At the r2SCAN linear response level, FeLiSe2 in I-42d shows a spin-wave bandwidth (linear response) of 158 meV, a Weiss temperature from linear-response exchange parameters of -1177 K and a magnon velocity vm calculated by the linear-response method of 64.8 km s⁻¹.

According to r2SCAN linear response, LaNd3Fe4O12 in Pm has a spin-wave bandwidth (linear response) of 101 meV, a Weiss temperature from linear-response exchange parameters of -809 K and a magnon velocity vm calculated by the linear-response method of 35.1 km s⁻¹.

At the r2SCAN linear response level, CuCa2O2Cl2 in I4/mmm shows a spin-wave bandwidth (linear response) of 527 meV, a Weiss temperature from linear-response exchange parameters of -274 K and a magnon velocity vm calculated by the linear-response method of 169.3 km s⁻¹. Experiment gives it a highest magnon energy of 320 meV (at 15 K, by resonant inelastic x-ray scattering, on a single crystal).

At the r2SCAN linear response level, Co2YKO5 in P4/mmm shows a spin-wave bandwidth (linear response) of 248 meV, a Weiss temperature from linear-response exchange parameters of -1739 K and a magnon velocity vm calculated by the linear-response method of 79.8 km s⁻¹.

According to r2SCAN linear response, V2NaF6 in P42/mnm (transition: Curie) has a spin-wave bandwidth (linear response) of 91 meV and a spin-wave stiffness D from linear response of 92 meV Å².

At the r2SCAN linear response level, high-temperature tetragonal CuLa2O4 shows a spin-wave bandwidth (linear response) of 531 meV, a Weiss temperature from linear-response exchange parameters of -223 K, a magnon velocity vm calculated by the linear-response method of 173.5 km s⁻¹ and a T_N^MFA (linear response) of 479 K.

At the r2SCAN linear response level, Tc2TiO6 in P42/mnm shows a spin-wave bandwidth (linear response) of 81 meV and a magnon velocity vm calculated by the linear-response method of 26.9 km s⁻¹.

At the r2SCAN linear response level, FeMnSc2Si2 in Pmc21 (transition: Néel) shows a spin-wave bandwidth (linear response) of 284 meV.

At the r2SCAN linear response level, PdCoK2F6 in R32 shows a spin-wave bandwidth (linear response) of 362 meV, a Weiss temperature from linear-response exchange parameters of -452 K, a magnon velocity vm calculated by the linear-response method of 39.1 km s⁻¹ and a T_N^MFA (linear response) of 919 K.

At the r2SCAN linear response level, FeCsO2 in Ima2 shows a spin-wave bandwidth (linear response) of 188 meV, a Weiss temperature from linear-response exchange parameters of -1553 K and a magnon velocity vm calculated by the linear-response method of 61.4 km s⁻¹.

At the r2SCAN linear response level, perovskite CuNdO3 in Pnma shows a spin-wave bandwidth (linear response) of 516 meV, a Weiss temperature from linear-response exchange parameters of -757 K, a magnon velocity vm calculated by the linear-response method of 177.5 km s⁻¹ and a T_N^MFA (linear response) of 947 K.

At the r2SCAN linear response level, quadruple perovskite TmCu3Fe4O12 in Im-3 shows a spin-wave bandwidth (linear response) of 101 meV, a Weiss temperature from linear-response exchange parameters of -887 K and a magnon velocity vm calculated by the linear-response method of 31.6 km s⁻¹.

According to r2SCAN linear response, CoVAs in Pnma has a spin-wave bandwidth (linear response) of 298 meV, a Weiss temperature from linear-response exchange parameters of -630 K and a magnon velocity vm calculated by the linear-response method of 68.3 km s⁻¹.

According to r2SCAN linear response, orthoferrite SmFeO3 in Pnma has a spin-wave bandwidth (linear response) of 98 meV, a Weiss temperature from linear-response exchange parameters of -790 K and a magnon velocity vm calculated by the linear-response method of 34.0 km s⁻¹.

At the r2SCAN linear response level, Ruddlesden-Popper Co2K3F7 shows a spin-wave bandwidth (linear response) of 42 meV, a Weiss temperature from linear-response exchange parameters of -234 K and a magnon velocity vm calculated by the linear-response method of 16.8 km s⁻¹.

At the r2SCAN linear response level, PdNiRb2F6 in P4/mmm shows a spin-wave bandwidth (linear response) of 266 meV, a Weiss temperature from linear-response exchange parameters of -668 K and a magnon velocity vm calculated by the linear-response method of 75.3 km s⁻¹.

At the r2SCAN linear response level, Fe5F14 in C2 (transition: Curie) shows a spin-wave bandwidth (linear response) of 64 meV.

At the r2SCAN linear response level, MnSrCl5 in Pmmm shows a spin-wave bandwidth (linear response) of 44 meV, a Weiss temperature from linear-response exchange parameters of -293 K and a magnon velocity vm calculated by the linear-response method of 31.0 km s⁻¹.

According to r2SCAN linear response, Ni3Se2S in P63/mmc has a spin-wave bandwidth (linear response) of 348 meV, a Weiss temperature from linear-response exchange parameters of -538 K and a magnon velocity vm calculated by the linear-response method of 104.3 km s⁻¹.

According to r2SCAN linear response, FeCuS2 in Pna21 has a spin-wave bandwidth (linear response) of 170 meV, a Weiss temperature from linear-response exchange parameters of -1184 K and a magnon velocity vm calculated by the linear-response method of 62.2 km s⁻¹.

According to r2SCAN linear response, In2CrAsTe3 in R3m has a spin-wave bandwidth (linear response) of 150 meV and a Weiss temperature from linear-response exchange parameters of 572 K.

According to r2SCAN linear response, Cr4FeCuSe8 in F-43m has a spin-wave bandwidth (linear response) of 109 meV, a Weiss temperature from linear-response exchange parameters of -206 K, a spin-wave stiffness D from linear response of 275 meV Å² and a TC^MFA (linear response) of 424 K.

At the r2SCAN linear response level, CoYCsS3 in Cmcm shows a spin-wave bandwidth (linear response) of 30 meV, a Weiss temperature from linear-response exchange parameters of -166 K and a magnon velocity vm calculated by the linear-response method of 17.8 km s⁻¹.